Calculated properties

## monoclinic Cd₅ZnSSe₅ (Pm, monoclinic), Al incorporated on the Cd sublattice (Al_Cd) (site 1 of 5), 20% Al
LDA results
calculated widest band gap in the vicinity of the Fermi level: 0.252 eV
calculated E_LUMO − E_HOMO: 0.000 eV

## LaYNb2O8 (C2), neutral O vacancy (site 1 of 4), 24-atom cell
GGA-PBEsol results
average displacement of first-nearest-neighbor atoms away from the defect site: 0.028 Å
max. displacement of host atoms: 0.184 Å

## monoclinic ordered Hf₀.₅Zr₀.₅O₂ (P2₁, monoclinic), (001) facet, 10.6 Å film
GGA-PBEsol results
E_vac − E_VBM: 4.11 eV

## PdNiGeSi (Pmn21)
PET-OMat-S (machine-learned potential) results
softest optical mode frequency at q = 0 (negative if unstable): 94.70 cm-1

## CdBrI, Se substituting for Br in a sheet, under -0.8% of biaxial strain in its plane, 1 in 12
GGA-PBEsol results
remark: doubtful
work function: 6.45 eV

## trigonal InGa₂PAs₂ (P3m1, trigonal), Se incorporated on the As sublattice (Se_As) (next to 1 Ga and 3 In), 25% Se
r²SCAN results
remark: doubtful
net spin magnetisation per cell: 0.387 μ_B
largest atomic spin magnetic moment: 0.044 μ_B

## cubic nickel (Fm3̄m, cubic), (110) facet, 18.4 Å film
GGA-PBEsol results
average DOS within approximately ±0.2 eV of the Fermi level: 1.694 states/eV per atom
spin polarisation of the electronic states near the Fermi level: -81.11 %
largest atomic spin magnetic moment: 0.788 μ_B

## trigonal TaSiC₂ (P3m1, trigonal)
PET-MAD-S 1.6 (machine-learned potential) results
isotropic shear modulus μ (Hill approximation): 103.4 GPa
VRH Young's modulus: 265.9 GPa
c11: 361.5 GPa
c12: 92.29 GPa
c13: 143.4 GPa
c33: 388.1 GPa

## monoclinic ordered Hf₀.₂₅Ti₀.₇₅O₂ (Cm, monoclinic), Bi incorporated on the Ti sublattice (Bi_Ti) (site 1 of 3), 1 in 9
vdW-DF results
remark: doubtful: it includes the strain energy of another functional's geometry
substitutional energy: 7.96 eV

## Pd, (110) film, about 8 Å thick, with Ag for the outermost Pd
GGA-PBE results
average DOS within approximately ±0.2 eV of the Fermi level: 1.278 states/eV per atom

## tetragonal Cs₃TaO₈ (I4̄2m, tetragonal)
LDA results
isotropic shear modulus μ (Hill approximation): 14.20 GPa
VRH Young's modulus: 38.07 GPa
c11: 81.97 GPa
c12: 32.67 GPa
c13: 20.14 GPa
c33: 57.65 GPa

## C54 titanium disilicide, (010) facet, 6.2 Å film
PW91 results
average DOS within approximately ±0.2 eV of the Fermi level: 0.599 states/eV per atom

## trigonal yttrium fluoride (P3̄m1, trigonal), (101̄0) facet, 17.0 Å film
GGA-PBEsol results
average nearest-neighbour interatomic distance: 2.215 Å
film thickness measured between the outermost atomic centers: 15.77 Å
shortest interatomic distance d_min: 2.157 Å

## Li2SiO3 (Cmc21), (110) surface, 9.2 Å film
GGA-PBE results
E_vac − E_CBM: 2.46 eV

## HfZr3C2Si2 (Pm)
MACE-MPA-0 (machine-learned potential) results
V/N: 14.6 A^3/atom

## trigonal ZnAl₂ (P3̄m1, trigonal), neutral C in an interstitial position (Cᵢ), 24-atom cell
GGA-PBEsol results
max. displacement of host atoms: 0.088 Å

## CaCdGeP2 (P63mc), (11-20) surface, 7.9 Å film
GGA-PBEsol results
E_vac − E_CBM: 4.58 eV

## tetragonal Ba₃AlNbO₇ (I4mm, tetragonal), neutral O vacancy (V_O) (site 5 of 5), 24-atom cell, from the pure elements
GGA-PBEsol results
ΔEf: 5.41 eV

## SrCaSi (Pnma), (010) surface, 4.9 Å film
MACE-MPA-0 (machine-learned potential) results
surface energy γ: 0.46 J m⁻²

## fluorite cadmium fluoride (Fm3̄m, cubic), (111) facet, 12.5 Å film
rVV10 results
E_vac − E_CBM: 5.38 eV
expt.: CdF2 (fluorite, Fm-3m): electron affinity 4 eV (single crystal, photoemission yield)

## hexagonal TiMoS₄ (P6̄m2, hexagonal), neutral S vacancy (V_S) (next to 3 Mo), 24-atom cell
PBE+D3(BJ) results
average DOS within approximately ±0.4 eV of the Fermi level: 0.322 states/eV per atom

## hexagonal tantalum diselenide (P6₃/mmc, hexagonal), sheet, 1 layer
GGA-PBE results
electronic DOS g(EF): 0.897 states/eV per atom

## trigonal ordered In₀.₅Ga₀.₅N (P3m1, trigonal), (112̄0) facet, 5.0 Å film
HSE06@PBE results
E_vac − E_CBM: 4.49 eV

## trigonal CoRu₂Al₃ (P3̄m1, trigonal)
WC results
calculated energy gap: 0.00 eV

## rock-salt NbC (Fm-3m), (001) surface, 6.7 Å film
GGA-PBEsol results
average DOS within approximately ±0.2 eV of the Fermi level: 0.395 states/eV per atom

## A-type Y2O3 (P-3m1), (11-20) surface, 7.3 Å film
WC results
remark: doubtful: it includes the strain energy of another functional's geometry
surface energy γ: 1.48 J m⁻²
expt.: Y2O3 (cubic, Ia-3): mean surface energy 1.66 J/m² (surface enthalpy)

## orthorhombic ZrSnHf₂Si₄O₁₆ (Immm, orthorhombic), neutral Si vacancy (V_Si) (site 2 of 2), 24-atom cell, from the pure elements
GGA-PBE results
ΔEf: 11.85 eV

## vacancy-ordered double perovskite rubidium hexachloropalladate (Fm3̄m, cubic), (111) facet, 22.7 Å film
SCAN results
E_vac − E_VBM: 7.02 eV

## trigonal B₂AsSb (P3m1, trigonal), (112̄0) facet, 3.6 Å film
GGA-PBEsol results
E_vac − E_CBM: 4.34 eV

## ZnHgIn4S8 (F-43m)
GGA-PBE results
hole conductivity effective mass (directional harmonic mean): 1.056 m_0
isotropic shear modulus μ (Hill approximation): 23.57 GPa
VRH Young's modulus: 63.07 GPa
maximum zone-centre vibrational frequency of the computational cell: 347.2 cm-1
mixing energy relative to ZnIn₂S₄ and HgIn₂S₄ in the Fd3̄m structure: 7.705 meV per atom
Hill-averaged Poisson ratio: 0.338

## rhombohedral ordered Ga₀.₆Al₀.₄As₀.₆Sb₀.₄ (R3m, rhombohedral), (112̄0) facet, 6.2 Å film
PBE+D3(BJ) results
remark: doubtful: it includes the strain energy of another functional's geometry
surface energy γ: 0.80 J m⁻²

## trigonal lithium niobate
GGA-PBEsol results
V/N: 10.6 A^3/atom
expt.: volume 10.62 Å³/atom (300 K, diffraction)